- KRuO3 (space group P21/m): GGA-PBEsol density of electronic states g(E) within roughly 0.2 eV on either side of the Fermi level 0.622 states/eV per atom, largest local spin magnetic moment μ_spin 0.420 μ_B
- Zr8Co3Cu (space group C222), (010) plane strained biaxially by -0.5%: GGA-PBEsol density of electronic states g(E) within roughly 0.4 eV on either side of the Fermi level 1.206 states/eV per atom, E_strain 0.268 meV per atom, mean in-plane stress σ_∥ (positive = tensile) -0.521 GPa
- CTe2 (space group Cmce), at a pressure of 6 GPa: HSE06+D3(BJ) (remark: without LO-TO splitting) top zone-centre optical mode 983 1/cm
- α-Sb2Te3, [1-100], [0001] shear strain component = +2.25%: HSE06+D3 theoretical E_gap 0.37 eV [measured: unstrained Sb2Te3 (R-3m): band gap = 0.28 eV]
- ReW3S7Te (space group P3m1): DFT-LDA theoretical E_gap 0.00 eV
- MnBi2S4 (space group C2/m), spins ferromagnetic: WC hole conductivity effective mass (directional harmonic mean) 0.504 m0, largest local spin magnetic moment μ_spin 4.489 μ_B
- ZnCuAl4O8 (space group F-43m), at a pressure of 4 GPa: GGA-PBEsol atomic volume 9.3 A^3/atom
- ZnO (space group P3m1): DD-RSH-CAM threshold energy for strong absorption (10 per micrometer) 3.419 eV, reflectance at 589 nm 9.719 %, 589 nm refractive index 1.906, imaginary part of the refractive index at 589 nm 0.000, 193 nm refractive index 1.846, imaginary part of the refractive index at 193 nm 0.329 [measured: ZnO (phase not stated): refractive index = 1.99 (powder, pigment, direction-averaged)]